Calculated properties

formula	symmetry	system	method	theoretical bandgap [eV]	observed
Ta₂Si	I4/mcm, #140	under biaxial strain of +2.4% in the (110) plane	r2SCAN+rVV10	0.00	unstrained Ta2Si (I4/mcm): band gap = 0 eV (metallic, no gap)
Mo3WO12	Cm	+2.4% biaxial strain in the (001) plane	HSE06	2.87	-
Ga₄Al₂P₃As₃	P4̄m2, #115	+4.5% uniaxial deformation along [100], cell otherwise fixed	HSE06	1.75	-
InAl2P3	P3m1	+1% biaxial strain in the (0001) plane	r2SCAN	1.67	-
BeZnTe₂	Cm, #8	-	HLE17	2.76	-
SnS₂	Fd3̄m, #227	sheared by +5.4% between the [001] and [110] axes	HISS	2.18	unstrained SnS2 (hexagonal, P-3m1): band gap = 2.3 eV
CsYHgSe3	Cmcm	-	r2SCAN50	4.76	band gap = 2.54 eV (orthorhombic, single crystal, (001) face, measured on (001) crystal face)
hexagonal ZnS	-	-	LAK	3.28	band gap = 3.91 eV (2H, 2 K, gap at Gamma)
Ag₂CdSiS₄	Pmn2₁, #31	sheared by +3.6% between the [010] and [100] axes	PBE0-1/3	3.56	unstrained Ag2CdSiS4 (Pmn21): band gap = 2.56 eV (powder, diffuse reflectance)
NaLiCdO2	P3m1	-1.5% biaxial strain in the (11-20) plane	r2SCAN+D4	1.53	-
MgZnO2	P63mc	-	HSE06	3.43	Mg0.5Zn0.5O (alloy): band gap = 4.5 eV (film, metastable solid solution)
Cd2Mg2SSe3	Amm2	-	HSE06	2.55	-
Ti₂Ge	P4/nmm, #129	-	rVV10	0.00	-
Pb₂STe	I4̄2d, #122	-	HSE06	1.04	-
NiZnAl	Pmmm, #47	-	HSE06	0.00	-
1T-SiTe₂	-	under biaxial strain of -1.2% in the (0001) plane	MS-PBEl	0.00	-